Rb2MnV4O13 [I4mm] by DFT (r2SCAN) → highest spin moment of any atom 2.470 Bohr magnetons
Be3Mn5Co4O16 (beryllium manganese cobalt oxide) [C2] by DFT (r2SCAN) → highest spin moment of any atom 4.420 Bohr magnetons
Rb3MnF6 (rubidium manganese fluoride) [I4/mmm] by RPBE → highest spin moment of any atom 3.655 Bohr magnetons
Cs2BiVO4 (cesium bismuth vanadium oxide) [C2] by hybrid DFT (HSE06) → highest spin moment of any atom 1.676 Bohr magnetons
RbNiF3 [Pm-3m] by DFT (LDA) → highest spin moment of any atom 1.378 Bohr magnetons
WV2MoO10 (tungsten vanadium molybdenum oxide) [P-4], -1% uniaxial deformation along [100] by mBJ → highest spin moment of any atom 0.958 Bohr magnetons
Mn3Rh2O8 [Cmce] by DFT (r2SCAN) → highest spin moment of any atom 3.940 Bohr magnetons
K2NaFeF6 (potassium sodium iron fluoride) [Fm-3m] by PBE+U → highest spin moment of any atom 4.420 Bohr magnetons
Cd4MnSe5 (cadmium manganese selenide) [R3m] by revPBE → highest spin moment of any atom 4.198 Bohr magnetons
CsCoAs3O9 [P1] by PBE+U → highest spin moment of any atom 2.750 Bohr magnetons
Mn2P2S3Se3 [R3], +0.5% biaxial strain in the (0001) plane by r2SCAN+rVV10 → highest spin moment of any atom 4.383 Bohr magnetons, E_strain 0.436 meV per atom, half-trace of the in-plane stress tensor (compression negative) 0.644 GPa [experimental value: unstrained MnPS1.5Se1.5 (alloy, layered rhombohedral, MnPSe3 type, R-3): ordered moment = 4.37 μB (for Mn, 15 K, neutron magnetic PDF)]
LaCo4In4 intermetallic [P63/mmc] by DFT-PBE → highest spin moment of any atom 0.000 Bohr magnetons